DFT results

BaZnCr₂O₈ (R3̄, No. 148), V(Cr) (q = 0) defect, 36-atom cell / r2SCAN+rVV10 / computed widest gap in the density of states around EF: 2.002 eV / computed occupied-unoccupied gap: 2.002 eV
K7NbAs4 (Pmn21), rubidium substituting for potassium (3-fold site), 1 out of 14 / r2SCAN+D3(BJ)-ATM / computed widest gap in the density of states around EF: 1.532 eV / computed occupied-unoccupied gap: 1.532 eV [expt.: undoped K7NbAs4 (Pmn21): band gap = 1.8 eV]